1. tetragonal MgTi2Pt9 (P4/mmm): HISS DOS within ~0.4 eV of E_F 0.376 states/eV per atom
2. MoIrCo5Al (Amm2), -0.5% biaxial strain in the (100) plane: GAM cell volume per atom 12 Å^3/atom
3. tetragonal Ti7Pb (I4/mmm): PET-MAD-S 1.6 (machine-learned potential) compression modulus 90 GPa
4. trigonal Cd7HgS6Se2 (P3m1): DFT-LDA (remark: doubtful: the gap is so narrow that the bands may be crossed or inverted) calculated E_gap 0.1 eV
5. tetragonal CeTeF (P4/nmm): GGA-PBEsol magnetization M 0.3 Bohr magnetons per atom
6. Y3SnC (Pm-3m): PET-OMat-S (machine-learned potential) cell volume per atom 23 Å^3/atom
7. rhombohedral Co3Ni2 (R-3m): GGA-PBEsol magnetization M 1.2 Bohr magnetons per atom; vs observed: Co0.6Ni0.4 (alloy, Fm-3m): saturation moment per atom = 1.33 μB
8. cubic WRhCoCu (F-43m): r²SCAN (remark: doubtful) magnetization M 0.3 Bohr magnetons per atom
9. LaFeSi (P4/nmm), +3% biaxial strain in the (100) plane: r2SCAN+SOC cell volume per atom 21 Å^3/atom
10. K2NiF4-type Ca2GeO4: HSE unit-cell edge length a 3.733 Å, lattice constant c 11.72 Å, density 4.407 g/cm³, average distance from each atom to its closest neighbor 1.987 Å, minimum first-shell coordination distance d_min of Ca 2.267 Å, longest Ca–X distance (X = first-shell neighbor) 2.646 Å; vs observed: a = 3.7, c = 11.88 Å (K2NiF4 type, 298 K, X-ray powder diffraction), density = 4.42 g/cm³ (K2NiF4 type, 298 K, X-ray density, X-ray powder diffraction)
11. tetragonal NiZrGeAs (P4/nmm), [110]–[001] shear strain: +1.5%: PBEsol+DMFT largest paramagnetic-state d-shell local moment at long times 0.141 μ_B, highest instantaneous on-site magnetic moment of the d electrons 0.978 μ_B, QP mass enhancement 1.246
12. tetragonal ZrCuGe (P4/nmm): N12 DOS within ~0.2 eV of E_F 0.391 states/eV per atom
13. HfTi4N (C2/c), +2.4% biaxial strain in the (010) plane: GGA-PBEsol cell volume per atom 16 Å^3/atom
14. trigonal Hf3Ta2WN6 (P3m1): MACE-MPA-0 (machine-learned potential) heat of formation -1.3 eV atom⁻¹
15. tetragonal ZrTiPd2Si2 (I-4): GGA-PBEsol DOS within ~0.4 eV of E_F 0.817 states/eV per atom, total energy with respect to the P-4m2 configuration with 100% unlike-atom pairs 462.0 meV per atom
16. trigonal GaBiSe2Te (P3m1), -0.8% (0001) biaxial strain: mBEEF DOS within ~0.2 eV of E_F 0.051 states/eV per atom
17. monoclinic ordered Hg0.6Zn0.4Se (Cm): r²SCAN cell volume per atom 27 Å^3/atom
18. Pb4SSeTe2 (Imma), Imma order with 62% unlike pairs: GFN1-xTB (tight binding) Voigt–Reuss–Hill shear modulus 47.06 GPa, Hill-averaged Young's modulus 121.5 GPa, highest Gamma-point phonon wavenumber of the calculated cell 220.3 cm⁻¹, energy relative to the Cmmm ordering -19.15 meV per atom, VRH Poisson's ratio 0.291, polycrystalline longitudinal sound velocity 4.209 km s⁻¹
19. WMoC (Pca21), -1.6% uniaxial strain along [001]: r²SCAN unit-cell edge length a 6.085 Å, b 4.762 Å, lattice constant c 5.131 Å, density 13.04 g/cm³, average distance from each atom to its closest neighbor 2.089 Å, minimum first-shell coordination distance d_min of C 2.088 Å
20. tetragonal PbAgTeF (P4/nmm): r²SCAN (remark: doubtful) hole effective mass (harmonic mean over directions) 0.697 m_e
21. In3GaTe2Se2 (R3m), +2.4% biaxial strain in the (0001) plane: r2SCAN+D3(BJ) calculated lowest direct band-gap energy E_dir 0.318 eV
22. CsPH (C2/m): SCAN calculated lowest direct band-gap energy E_dir 0.940 eV
23. Ag7In (Fmmm): rev-vdW-DF2 DOS within ~0.2 eV of E_F 0.283 states/eV per atom
24. monoclinic V2MoSeTe5 (Cm): rVV10 heat of formation -0.3 eV atom⁻¹
25. tetragonal ZrMn2Zn3 (P4/mmm), -1% (001) biaxial strain: r²SCAN unit-cell edge length a 3.088 Å, lattice constant c 9.772 Å, density 7.081 g/cm³, average distance from each atom to its closest neighbor 2.686 Å, minimum first-shell coordination distance d_min of Zn 2.641 Å, longest Zn–X distance (X = first-shell neighbor) 3.088 Å
26. SbSeI (P63mc): MACE-MPA-0+D3(BJ) (machine-learned potential) cell volume per atom 32 Å^3/atom; vs observed: SbSeI (Pnma): volume = 31.15 Å³/atom (diffraction)
27. monoclinic Sn2C7Si (Cm): PET-OMAD-S (machine-learned potential) lowest q = 0 optical phonon frequency ν_opt (minus sign if imaginary) 126.6 cm⁻¹
28. Mg3Pt2In2 (R-3m), on the lattice of Mg3Ni2In2: r²SCAN elastic stiffness constant C33 186.6 GPa, elastic stiffness constant C44 33.87 GPa, VRH Poisson's ratio 0.376, polycrystalline longitudinal sound velocity 4.491 km s⁻¹, speed of sound (shear waves, polycrystal) 2.002 km s⁻¹, θ_D from the mean sound velocity 258.6 K
29. MnFePtNi5 (Amm2), +3% uniaxial strain along [100], other dimensions held: GGA-PBEsol calculated E_gap 0.0 eV
30. orthorhombic C4H11NO2S (Pmn2_1): evGW0@r2SCAN calculated lowest direct band-gap energy E_dir 9.836 eV
31. tetragonal La5CoSn (P4/mmm): MACE-MPA-0 (machine-learned potential) cell volume per atom 30 Å^3/atom
32. tetragonal Ni8Mg (I4/mmm): SCAN+rVV10 magnetization M 0.5 Bohr magnetons per atom